HSE06 run on LaMnPO [P4/nmm] finished: maximum local moment m_max = 4.09 μB, spontaneous magnetization = 0.00 T, lowest energy among non-FM spin configurations, referenced to FM = -439 meV per magnetic atom; vs lab value: ordered moment 3.28 μB (ZrCuSiAs type tetragonal, powder, for Mn, neutron diffraction)
r2SCAN+rVV10 run on RbRu2O5F [Cm, #8] finished: maximum local moment m_max = 1.19 μB, spontaneous magnetization = 0.00 T, lowest energy among non-FM spin configurations, referenced to FM = -201 meV per magnetic atom
r²SCAN run on Mn4PN5 [C222, #21] finished: maximum local moment m_max = 3.53 μB, spontaneous magnetization = 0.00 T, absolute value of the spin polarization at E_F = 0.0 %, lowest energy among non-FM spin configurations, referenced to FM = -314 meV per magnetic atom
PBE run on Mn3F8 [P-1, #2] finished: maximum local moment m_max = 3.89 μB, spontaneous magnetization = 0.38 T, lowest energy among non-FM spin configurations, referenced to FM = -6 meV per magnetic atom
r²SCAN run on BaMgMnBi2 [P-3m1, #164] finished: maximum local moment m_max = 4.39 μB, spontaneous magnetization = 0.00 T, lowest energy among non-FM spin configurations, referenced to FM = -157 meV per magnetic atom
r²SCAN run on Np3Co2Si4 [C2/m, #12] finished: maximum local moment m_max = 3.67 μB, spontaneous magnetization = 0.00 T, absolute value of the spin polarization at E_F = 0.0 %, lowest energy among non-FM spin configurations, referenced to FM = -65 meV per magnetic atom
PBE run on RhPd8Pb [Amm2, #38] finished: maximum local moment m_max = 0.60 μB, spontaneous magnetization = 0.00 T, absolute value of the spin polarization at E_F = 0.0 %, lowest energy among non-FM spin configurations, referenced to FM = -0.9 meV per magnetic atom
r²SCAN run on LiNiVF6 [P4_2nm, #102] finished: maximum local moment m_max = 1.71 μB, spontaneous magnetization = 0.00 T
PBE+U run on MgCdMn2O4 [Cmmm] finished: maximum local moment m_max = 4.28 μB, spontaneous magnetization = 0.00 T, lowest energy among non-FM spin configurations, referenced to FM = -38 meV per magnetic atom
PBE run on MnRhAs [F-43m, #216] finished: maximum local moment m_max = 3.23 μB, spontaneous magnetization = 0.72 T, absolute value of the spin polarization at E_F = 65 %, lowest energy among non-FM spin configurations, referenced to FM = 87 meV per magnetic atom; vs lab value: MnRhAs (P-62m): ordered moment 3.55 μB (for Mn, roughly, at 6 K, by neutron diffraction)
PBEsol run on Cu4Mn3O8 [P2/m, #10] finished: maximum local moment m_max = 2.05 μB, spontaneous magnetization = 0.48 T, absolute value of the spin polarization at E_F = 67 %, lowest energy among non-FM spin configurations, referenced to FM = 5 meV per magnetic atom
r²SCAN run on RbBaGdH6 [P-6, #174] finished: maximum local moment m_max = 6.90 μB, spontaneous magnetization = 0.00 T, lowest energy among non-FM spin configurations, referenced to FM = -5 meV per magnetic atom
r²SCAN run on Mn2FeO4 [I4_1/amd, #141] finished: maximum local moment m_max = 3.57 μB, spontaneous magnetization = 0.62 T, absolute value of the spin polarization at E_F = 100 %, lowest energy among non-FM spin configurations, referenced to FM = -245.7 meV per magnetic atom; vs lab value: Mn2FeO4 (spinel): saturation moment per atom 0.221 μB
r²SCAN run on KScCl3 [Pnma] (remark: the magnetic order is undecided) finished: maximum local moment m_max = 0.67 μB, spontaneous magnetization = 0.09 T, absolute value of the spin polarization at E_F = 100 %, lowest energy among non-FM spin configurations, referenced to FM = 0.0 meV per magnetic atom
r²SCAN run on NbPO4 [Cmcm, #63] finished: maximum local moment m_max = 0.61 μB, spontaneous magnetization = 0.00 T, lowest energy among non-FM spin configurations, referenced to FM = -86 meV per magnetic atom
r²SCAN run on Rb4OsO4 [C2/m, #12] finished: maximum local moment m_max = 0.81 μB, spontaneous magnetization = 0.00 T, lowest energy among non-FM spin configurations, referenced to FM = -1 meV per magnetic atom
r²SCAN run on RbCoZnP2 [I-4m2, #119] finished: maximum local moment m_max = 1.78 μB, spontaneous magnetization = 0.00 T, absolute value of the spin polarization at E_F = 0.0 %, lowest energy among non-FM spin configurations, referenced to FM = -175.9 meV per magnetic atom
r2SCAN+U run on LiNiO2 (lithium nickel oxide) [I4_1/a, #88] (remark: the magnetic order is undecided) finished: maximum local moment m_max = 0.99 μB, spontaneous magnetization = 0.17 T
r²SCAN run on Mn2Co2RhSb [P4/nmm, #129] finished: maximum local moment m_max = 3.65 μB, spontaneous magnetization = 1.44 T, absolute value of the spin polarization at E_F = 91 %, lowest energy among non-FM spin configurations, referenced to FM = 34 meV per magnetic atom
r²SCAN run on D019 MoCo3 finished: maximum local moment m_max = 1.27 μB, spontaneous magnetization = 0.00 T, absolute value of the spin polarization at E_F = 0.0 %, lowest energy among non-FM spin configurations, referenced to FM = -39 meV per magnetic atom
r2SCAN+rVV10 run on Ba3SnN [Pm-3m] finished: maximum local moment m_max = 0.34 μB, spontaneous magnetization = 0.00 T, absolute value of the spin polarization at E_F = 0.0 %, lowest energy among non-FM spin configurations, referenced to FM = -3 meV per magnetic atom
PBE+U run on Li3FeSiO5 [P1, #1] finished: maximum local moment m_max = 3.84 μB, spontaneous magnetization = 0.00 T, lowest energy among non-FM spin configurations, referenced to FM = -81 meV per magnetic atom
r2SCAN+U run on Li2MnVO4 [P2/m, #10] (remark: the magnetic order is undecided) finished: maximum local moment m_max = 4.03 μB, spontaneous magnetization = 0.94 T, lowest energy among non-FM spin configurations, referenced to FM = 1 meV per magnetic atom
PBEsol run on MnNi3Be4 [I4/mmm, #139] finished: maximum local moment m_max = 2.02 μB, spontaneous magnetization = 0.33 T, absolute value of the spin polarization at E_F = 57 %, lowest energy among non-FM spin configurations, referenced to FM = 49 meV per magnetic atom
r²SCAN run on RuReO4 [Pc, #7] finished: maximum local moment m_max = 0.29 μB, spontaneous magnetization = 0.00 T, absolute value of the spin polarization at E_F = 0.0 %, lowest energy among non-FM spin configurations, referenced to FM = -16 meV per magnetic atom
r2SCAN+U run on Li2MnCrO4 [C2/c, #15] finished: maximum local moment m_max = 3.32 μB, spontaneous magnetization = 0.00 T, lowest energy among non-FM spin configurations, referenced to FM = -48 meV per magnetic atom
r²SCAN run on gamma′-trinickel aluminide finished: maximum local moment m_max = 0.36 μB, spontaneous magnetization = 0.24 T, absolute value of the spin polarization at E_F = 60 %, lowest energy among non-FM spin configurations, referenced to FM = 27 meV per magnetic atom; vs lab value: ordered moment 0.075 μB (cubic Cu3Au type (L1_2), for Ni, magnetisation), saturation moment per atom 0.0575 μB (L12)
r²SCAN run on Ni3Pt [P6_3/mmc, #194] finished: maximum local moment m_max = 0.88 μB, spontaneous magnetization = 0.69 T, absolute value of the spin polarization at E_F = 69 %, lowest energy among non-FM spin configurations, referenced to FM = 48 meV per magnetic atom; vs lab value: Ni0.75Pt0.25 (alloy): saturation moment per atom 0.44 μB
r2SCAN+U run on Mn(AsF6)2 [I-42d] (remark: the magnetic order is undecided) finished: maximum local moment m_max = 4.34 μB, spontaneous magnetization = 0.00 T, lowest energy among non-FM spin configurations, referenced to FM = 0.0 meV per magnetic atom
PBE run on KReCl6 [P4_2/m, #84] finished: maximum local moment m_max = 1.15 μB, spontaneous magnetization = 0.10 T, absolute value of the spin polarization at E_F = 100 %, lowest energy among non-FM spin configurations, referenced to FM = 9 meV per magnetic atom
r²SCAN run on CeNiGeN [P4/nmm, #129] finished: maximum local moment m_max = 0.75 μB, spontaneous magnetization = 0.00 T, absolute value of the spin polarization at E_F = 0.0 %, lowest energy among non-FM spin configurations, referenced to FM = -15 meV per magnetic atom
r²SCAN run on Cr2AsP3 [Pm] finished: maximum local moment m_max = 2.28 μB, spontaneous magnetization = 0.00 T, lowest energy among non-FM spin configurations, referenced to FM = -147 meV per magnetic atom